DFT results

PbSO3 (Pnma) by r2SCAN → total magnetic moment per atom 0.00 μ_B/atom
AgK (Pm-3m) by r2SCAN → density 3.69 g/cm³, cohesive energy 1.72 eV atom⁻¹, total density of states (TDOS) at EF 0.16 per eV per atom
CoSr2O4 (P21) by r2SCAN → maximum magnetic moment on an individual atom 2.90 μB, Js 0.00 T, energy advantage of parallel spin alignment over the best alternative arrangement -12 meV per magnetic atom
RuGdGe (Pnma) by r2SCAN → density 9.67 g/cm³, E_compound − E_competing phases 18 meV atom⁻¹, cohesive energy 5.44 eV atom⁻¹, total density of states (TDOS) at EF 0.60 per eV per atom
CoCl (Fm-3m) by r2SCAN+rVV10 → maximum magnetic moment on an individual atom 1.81 μB, Js 0.00 T, energy advantage of parallel spin alignment over the best alternative arrangement -64 meV per magnetic atom
V2Ba3O8 (R-3m) by r2SCAN+U → total magnetic moment per atom 0.00 μ_B/atom
PbSb2O6-type CaSb2O6 by r2SCAN+U → mean atomic volume 13.4 Å³ per atom [measured: volume = 13.27 Å³/atom (294 K, diffraction)]
CdHgCs2Cl6 (Fm-3m) by r2SCAN+rVV10 → enthalpy of formation -1.68 eV atom⁻¹
AuNa3Se2 (R-3c) by r2SCAN → mean atomic volume 25.8 Å³ per atom
VLi3O4 (Pmn21) by r2SCAN+rVV10 → density 2.73 g/cm³, E_compound − E_competing phases -151 meV atom⁻¹, cohesive energy 5.22 eV atom⁻¹
VNiK2Cl6 (R-3) by r2SCAN+U → calculated VBM–CBM gap 1.19 eV
RbTeF5 (Cmcm) by r2SCAN → density 3.74 g/cm³, E_compound − E_competing phases -71 meV atom⁻¹, cohesive energy 3.63 eV atom⁻¹
HfNF (P63/mmc) by r2SCAN → mean atomic volume 13.6 Å³ per atom
Ba5In5Pb (P-6m2) by r2SCAN → mean atomic volume 36.7 Å³ per atom
vacancy-ordered double perovskite PdRb2Br6 by HSEsol → calculated direct band gap 1.49 eV, density 4.52 g/cm³, E_compound − E_competing phases -40 meV atom⁻¹
Cu3Au-type Pt3Sc, compare: mixture by LDA against the same mixture → energy above the competing phase assemblage in the local-density approximation -142 meV atom⁻¹
ThC7 (C2/m) by r2SCAN+rVV10 → mean atomic volume 10.7 Å³ per atom
SiNH (P213) by r2SCAN → enthalpy of formation -0.64 eV atom⁻¹
InK3Br4 (Pm-3m) by r2SCAN+rVV10 → total magnetic moment per atom 0.00 μ_B/atom
NbHf2Te2 (I4/mmm) by PBE → density 9.25 g/cm³, E_compound − E_competing phases -34 meV atom⁻¹, cohesive energy 5.51 eV atom⁻¹, total density of states (TDOS) at EF 0.48 per eV per atom
Al5Ba4 (P63/mmc) by r2SCAN → mean atomic volume 32.2 Å³ per atom
Fe5B2 (C2/c) by r2SCAN → mean atomic volume 9.8 Å³ per atom
SnZn2AuY2 (P3m1) by r2SCAN → density 7.84 g/cm³, E_compound − E_competing phases 25 meV atom⁻¹, cohesive energy 3.67 eV atom⁻¹, total density of states (TDOS) at EF 0.40 per eV per atom
ZnSrOTe (P63mc) by HSE06 → enthalpy of formation -1.74 eV atom⁻¹
ZnLi2B2O5 (P1) by HSE06 → calculated direct band gap 6.22 eV, density 2.95 g/cm³
Os6Fe17Zr6 (Fm-3m) by a learned potential, on a structure that the potential relaxed and DFT didn't → V_MLIP (MLIP-relaxed geometry, not DFT-relaxed) 14.31 Å³ per atom, energy of formation ΔEf from a machine-learned interatomic potential at the geometry optimized with that potential rather than DFT -0.101 eV atom⁻¹, ML-potential decomposition energy (negative if stable, structure relaxed by the potential and not by DFT) 144 meV atom⁻¹
K2PtI6 (P4/mnc) by r2SCAN → total magnetic moment per atom 0.00 μ_B/atom
Ni20Fe3B6 (Fm-3m) by r2SCAN → enthalpy of formation -0.23 eV atom⁻¹
Al2TlClF6 (P4bm) by r2SCAN → density 4.73 g/cm³, E_compound − E_competing phases 63 meV atom⁻¹, cohesive energy 4.85 eV atom⁻¹
La6Sb5Te7 (Pmm2), no spin by r2SCAN → density 6.79 g/cm³, cohesive energy 4.41 eV atom⁻¹, total density of states (TDOS) at EF 0.224 per eV per atom
CeRb2F6 (Fm-3m) by r2SCAN+U → enthalpy of formation -3.50 eV atom⁻¹
BeAu2Fe (P4mm) by PBE → maximum magnetic moment on an individual atom 2.32 μB, Fermi-level spin polarization magnitude 18 %